Simulation summary

Al2As3In2P (P3m1, trigonal) by HSE => lattice constant a 4.121 Å, lattice constant c 13.55 Å, density 4.493 g/cm³, mean distance to the nearest neighbour 2.473 Å, shortest distance from Al to its first shell of neighbours 2.372 Å, longest distance from Al to its first shell of neighbours 2.502 Å
GePd6Si2 (P-62m, hexagonal) by GGA-PBEsol => lattice constant a 6.535 Å, lattice constant c 3.454 Å, density 9.974 g/cm³, mean distance to the nearest neighbour 2.465 Å
Ca4AlGa3O10 (Fmm2) by r²SCAN => lattice constant a 7.871 Å, lattice constant b 14.41 Å, lattice constant c 7.655 Å, density 4.258 g/cm³, mean distance to the nearest neighbour 1.944 Å
GeNiPd (P4/nmm, tetragonal) by r²SCAN => lattice constant a 3.611 Å, lattice constant c 6.210 Å, density 9.752 g/cm³, mean distance to the nearest neighbour 2.390 Å [experiment: a = 3.595, c = 6.272 Å (PbFCl type, X-ray diffraction), density 9.74 g/cm³ (PbFCl type, X-ray density, X-ray diffraction)]
As4In5Sb (I-4, tetragonal) by r²SCAN => lattice constant a 9.795 Å, lattice constant c 6.199 Å, density 5.559 g/cm³, mean distance to the nearest neighbour 2.664 Å, shortest distance from Sb to its first shell of neighbours 2.809 Å, longest distance from Sb to its first shell of neighbours 2.809 Å
CoTa2 (I4/mcm, tetragonal), -2% biaxial strain in the (110) plane by r²SCAN => lattice constant a 6.089 Å, lattice constant c 4.866 Å, density 15.51 g/cm³, mean distance to the nearest neighbour 2.537 Å, shortest distance from Co to its first shell of neighbours 2.433 Å, longest distance from Co to its first shell of neighbours 2.620 Å [experiment: unstrained CoTa2 (I4/mcm): a = 6.116, c = 4.969 Å (diffraction)]
Fe4GeSi3Y2 (Amm2, orthorhombic), +1.2% biaxial strain in the (001) plane by r²SCAN => lattice constant a 5.678 Å, lattice constant b 5.676 Å, lattice constant c 9.433 Å, density 6.096 g/cm³, mean distance to the nearest neighbour 2.421 Å, shortest distance from Si to its first shell of neighbours 2.245 Å
chalcopyrite CuGaSe2 (I-42d) by r²SCAN => lattice constant a 5.610 Å, lattice constant c 11.10 Å, density 5.536 g/cm³, mean distance to the nearest neighbour 2.415 Å, mean distance from Ga to its 4 nearest neighbours 2.433 Å [experiment: a = 5.618, c = 11.01 Å (chalcopyrite, 298 K), density 5.56 g/cm³ (chalcopyrite)]
AlMg4Pd (I422, tetragonal) by r²SCAN => lattice constant a 6.725 Å, lattice constant c 5.185 Å, density 3.266 g/cm³, mean distance to the nearest neighbour 2.754 Å
AgBiF4 (I41/amd), +2.4% biaxial strain in the (001) plane by HSE => lattice constant a 5.906 Å, lattice constant c 10.97 Å, density 6.821 g/cm³, mean distance to the nearest neighbour 2.429 Å, shortest distance from F to its first shell of neighbours 2.392 Å, longest distance from F to its first shell of neighbours 2.953 Å
AlCaMgZn (F-43m, cubic), at 6 GPa by r²SCAN => lattice constant a 6.721 Å, density 3.429 g/cm³, mean distance to the nearest neighbour 2.910 Å, shortest distance from Zn to its first shell of neighbours 2.910 Å, longest distance from Zn to its first shell of neighbours 2.910 Å, change in volume -9.979 %
Cs4PbSb4Sn3 (P3m1, trigonal) by HSE => lattice constant a 9.079 Å, lattice constant c 7.064 Å, density 5.210 g/cm³, mean distance to the nearest neighbour 3.224 Å, shortest distance from Pb to its first shell of neighbours 3.008 Å, longest distance from Pb to its first shell of neighbours 3.008 Å
1T-Se2Ta, -1% uniaxial strain along [1-100] by r²SCAN+D3(BJ) => lattice constant a 3.458 Å, lattice constant c 6.292 Å, density 8.587 g/cm³, mean distance to the nearest neighbour 2.584 Å, shortest distance from Ta to its first shell of neighbours 2.584 Å, longest distance from Ta to its first shell of neighbours 2.589 Å [experiment: unstrained Se2Ta (1T, P-3m1): density 8.569 g/cm³; unstrained Se2Ta (CdI2 type, P-3m1): a = 3.48 Å]
CNTi2 (P3m1, trigonal) by r²SCAN => lattice constant a 3.026 Å, lattice constant c 14.83 Å, density 5.157 g/cm³, mean distance to the nearest neighbour 2.125 Å
CrB-type YSi (Cmcm), -3% uniaxial strain along [010] by r²SCAN => lattice constant a 4.318 Å, lattice constant b 10.25 Å, lattice constant c 3.844 Å, density 4.568 g/cm³, mean distance to the nearest neighbour 2.693 Å, shortest distance from Y to its first shell of neighbours 2.907 Å [experiment: YSi (Cmcm): a = 4.25 Å (on the paper's own axes); unstrained YSi (Bf, Cmcm): density 4.5 g/cm³]
Be2MgS4Zn (P-42m, tetragonal) by HSE => lattice constant a 5.140 Å, lattice constant c 5.325 Å, density 2.785 g/cm³, mean distance to the nearest neighbour 2.204 Å, shortest distance from Zn to its first shell of neighbours 2.342 Å, longest distance from Zn to its first shell of neighbours 2.342 Å